First-principles data

According to LDA, the (110) facet of beta-SiC (9.3 Å film, hydrogen-capped) has an E_vac − E_CBM of 3.28 eV.
According to r²SCAN+rVV10, a neutral vacant Cr site (4-fold site) in LiCr₃O₈ [Pnnm] (48-atom cell, from the pure elements) (remark: not the ground state; doubtful: it includes the strain energy of another functional's geometry) has an energy of formation of 9.66 eV.
At the PBE0@PBE level, CdZnSe₂ [P3m1] shows a calculated minimum direct band gap of 2.160 eV. As measured, CdZnSe2 (alloy, F-43m) has a band gap of 2.1 eV (experimental value quoted from Adachi's 2009 compilation).
According to PBE, the (100) facet of GaAlAs₂ [C2] (20.3 Å film) has a mean nearest-neighbour (NN) spacing of 2.478 Å, a distance between the top and bottom atomic planes of the slab of 18.81 Å and a minimum nearest-neighbour distance of 2.447 Å.
According to LDA, TiCl₄ [P2/c] has an enthalpy of formation of -1.95 eV/atom.
According to r2SCAN, Cd substituting for Ga in In2GaAlO6 [P-6m2] (1 in 4) has a total magnetization of the cell of 1 μ_B and a maximum atom-resolved spin moment of 0.193 μ_B.
At the PET-OMat-S (machine-learned potential) level, neutral Sn on the Se site (site 1 of 2) in Pb₃Sn₂S₃Se₂ [Cm] (30-atom cell, from the pure elements) shows an energy of formation of 2.25 eV.
According to MACE-MPA-0 (machine-learned potential), neutral Co on the Al site in CoCuAl₄ [P4/mmm] (24-atom cell, from the pure elements) has an energy of formation of 0.14 eV.
According to rev-vdW-DF2, the (101̄0) facet of VTaC₂ [R3̄m] (3.5 Å film) has a D(E) averaged from about 0.2 eV below to about 0.2 eV above E_F of 0.582 states/eV per atom.
At the r2SCAN level, a sheet of BiSbTe₃ shows an E_vac − E_CBM of 4.16 eV.
At the LDA level, the (110) facet of Ta₂N [I4₁/amd] (6.2 Å film) shows a D(E) averaged from about 0.2 eV below to about 0.2 eV above E_F of 0.834 states/eV per atom.
According to r2SCAN, the (112̄0) facet of beta-MoSi₂ [P6₂22] (8.4 Å film) has a WF of 4.35 eV. Experimentally, MoSi2 (I4/mmm) has a work function of 4.5 eV (approximate mid-value of reported values).
At the PBE level, a neutral N vacancy (next to 6 Sc) in Sc2GaAlN4 [R3m] (32-atom cell, from the pure elements) shows an energy of formation of 3.99 eV.
According to PBEsol, the (010) facet of orthorhombic PdGe (3.6 Å film) has a surface energy γ of 1.15 J/m^2.
At the PBEsol level, a Pd-for-Ni substitution (next to 4 Ni and 8 Zn) in Ni₅AuZn₆ [Pmmm] (1 in 10) shows a lattice parameter a of 3.403 Å, a b-axis length of 5.381 Å, a c of 8.074 Å, a doped-site bond distance d_avg, averaged over the 12 nearest neighbours of 2.610 Å and a volume change per atom of 1.709 %.
At the PBE+D3(BJ) level, neutral Mo on the vanadium site in MoVS₂Te₂ [P3m1] (24-atom cell) shows a total magnetization of the cell of 1.803 μ_B and a maximum atom-resolved spin moment of 0.503 μ_B.
According to PBEsol, a Ta-for-Hf substitution in a sheet of WHfSTe₃ (16.7% Ta) has a D(E) averaged from about 0.4 eV below to about 0.4 eV above E_F of 0.521 states/eV per atom.
At the LDA level, a Ga-for-Sn substitution (site 2 of 2) in Ag₅InSn₂ [Pmm2] (25% Ga) shows a D(E) averaged from about 0.4 eV below to about 0.4 eV above E_F of 0.314 states/eV per atom.
At the PBE level, neutral Zr on the Pb site (4-fold site) in Pb₃ZrTi₂O₉ [Pm] (30-atom cell, from the pure elements) shows an energy of formation of -2.34 eV.
According to PBE, the (001) facet of C49-TiSi₂ (8.9 Å film) has a mean nearest-neighbour (NN) spacing of 2.477 Å, a distance between the top and bottom atomic planes of the slab of 7.391 Å and a minimum nearest-neighbour distance of 2.368 Å.
At the PBE level, PbSiGe₂ [P3m1] shows a D(E) averaged from about 0.4 eV below to about 0.4 eV above E_F of 0.172 states/eV per atom.
According to optB88-vdW, In₃Se₂S [Cm] (remark: doubtful: it includes the strain energy of another functional's geometry) has an enthalpy of formation of -0.56 eV/atom.
According to PBE, the (010) facet of HfTaSi [Amm2] (7.1 Å film) has a surface energy γ of 2.04 J/m^2.
At the r2SCAN level, an In-for-Co substitution in CoCO₃ [R3̄c] (1 in 8) (remark: not the ground state) shows a lattice parameter a of 4.693 Å, a c of 14.93 Å, a doped-site bond distance d_avg, averaged over the 6 nearest neighbours of 2.159 Å and a volume change per atom of 2.630 %.